First-principles data

crystal; symmetry; case; functional; remark; result; lab value
cadmoselite (CdSe); -; -; PBE+D4; -; atomic volume 29.0 A^3/atom; volume 28.05 Å³/atom (diffraction)
sphalerite ZnSe; -; external pressure of 2 GPa; PBEsol; without LO-TO splitting; highest Γ-point phonon frequency 222 1/cm; ZnSe (zincblende, F-43m) at ambient pressure: highest zone-centre phonon 207 cm⁻¹ (Raman scattering)
HfZrC2; P4/nmm; -; PBEsol; -; "cell parameter a 3.280 angstrom; unit cell dimension c 9.275 angstrom; theoretical density 9.777 g cm⁻³; mean NN distance 2.304 angstrom"; -
antifluorite Li2O; -; -; PBEsol; -; "cell parameter a 4.586 angstrom; theoretical density 2.058 g cm⁻³; mean NN distance 1.986 angstrom; minimum first-shell coordination distance d_min of O 1.986 angstrom; longest center-to-vertex distance in the O coordination polyhedron 1.986 angstrom"; a = 4.62 Å (fluorite, X-ray diffraction), density 2013 kg/m³ (298 K)
hcp Ti; -; -2.4% (0001) biaxial strain, out-of-plane dimension fixed; PBEsol; without LO-TO splitting; highest Γ-point phonon frequency 216 1/cm; -
rutile GeO2; -; external pressure of 6 GPa; PBEsol; -; CBM effective mass 0.25 m₀; -
CdTe; P63/mmc, #194; -; PBEsol; -; "N(E) within ~0.2 eV of EF 0.215 states/eV per atom; mean Fermi velocity ⟨vF⟩ 5.052 10⁵ m/s; energy relative to wurtzite 140.5 meV atom⁻¹"; -
CaMgO2; P4/mmm, #123; -; PBEsol; -; "G_Hill 93.61 GPa; E_VRH 226.8 GPa; highest Gamma-point phonon wavenumber of the calculated cell 501.9 1/cm; ΔE_mix vs. Fm-3m CaO and Fm-3m MgO 156.3 meV atom⁻¹; Poisson's ratio (Voigt–Reuss–Hill average) 0.212; polycrystalline longitudinal elastic wave velocity vl 8.674 km s⁻¹"; -
rock-salt SrSe; Fm-3m; -3.6% biaxial strain in the (001) plane; PET-OMat-S (machine-learned potential); -; "strain energy 29.42 meV atom⁻¹; mean in-plane stress (negative in compression) -4.659 GPa"; -
B1 SrO; -; (111) in-plane biaxial strain of -1%; PBEsol; -; atomic volume 16.7 A^3/atom; unstrained SrO (Fm-3m): volume 17.01 Å³/atom (diffraction)
ordered Mg0.25Zn0.75Se; Cm, #8; -; PBEsol; -; atomic volume 23.3 A^3/atom; -
Li3Bi; Fm-3m, #225; in the Li3Sb lattice; HSE06@PBE; -; calculated energy gap 0.86 eV; unstrained Li3Bi (Fm-3m): band gap 0.7 eV (thermal gap)
fcc Ir; Fm-3m, #225; -; LDA; -; "N(E) within ~0.2 eV of EF 0.890 states/eV per atom; mean Fermi velocity ⟨vF⟩ 8.077 10⁵ m/s"; -
GaAl2N3; I-4m2, #119; -; PET-OMAD-S (machine-learned potential); without LO-TO splitting; highest Γ-point phonon frequency 759 1/cm; -
RhPtAl2; P4/mmm, #123; -; PBEsol; -; lowest ω_opt(Γ) (< 0 if imaginary) 104.2 1/cm; -
MoVN2; P-6m2, #187; -; PBEsol; -; "theoretical density 7.990 g cm⁻³; mean NN distance 2.083 angstrom; cell parameter a 2.828 angstrom; unit cell dimension c 5.247 angstrom; avg. NN distance at the Mo site (6 neighbors) 2.119 angstrom"; -
TaReMoP3; P-6; -; PBE; -; N(E) within ~0.2 eV of EF 0.350 states/eV per atom; -
CsCl-type ScAg; -; -; LDA; -; "N(E) within ~0.2 eV of EF 0.826 states/eV per atom; mean Fermi velocity ⟨vF⟩ 4.454 10⁵ m/s; orientationally averaged unscreened plasma frequency 5.036 eV; direction-averaged resistivity scaling figure of merit (ρ0λ) 10.20 10⁻¹⁶ Ω m²"; -
bcc W; -; (111) in-plane biaxial strain of +2%; r²SCAN; -; ρ(300 K) 5.6 micro-ohm cm; unstrained W (Im-3m): resistivity 5.5 μΩ cm (bulk value)
Ru2Al3; I4/mmm; -; PET-OMat-S (machine-learned potential); -; atomic volume 13.8 A^3/atom; -
InAlP2; P3m1; +0.8% biaxial strain in the (0001) plane; PBEsol; -; "harmonic mean of the directional hole effective masses 0.295 m₀; G_Hill 36.91 GPa; E_VRH 94.53 GPa; C11 124.0 GPa; C12 49.78 GPa"; -
CsAu3Te2; P-3m1, #164; -; PET-OMat-S (machine-learned potential); -; ΔEf -0.44 eV per atom; -
ZnGeN2; R-3m, #166; (0001) in-plane biaxial strain of -1.2%; PBEsol; -; "cell parameter a 2.921 angstrom; unit cell dimension c 15.15 angstrom; theoretical density 7.386 g cm⁻³; mean NN distance 2.064 angstrom; minimum first-shell coordination distance d_min of Zn 2.203 angstrom; longest center-to-vertex distance in the Zn coordination polyhedron 2.203 angstrom"; -
matlockite-type BaFCl; P4/nmm; at 1.5 GPa; PBEsol; without LO-TO splitting; highest Γ-point phonon frequency 293 1/cm; -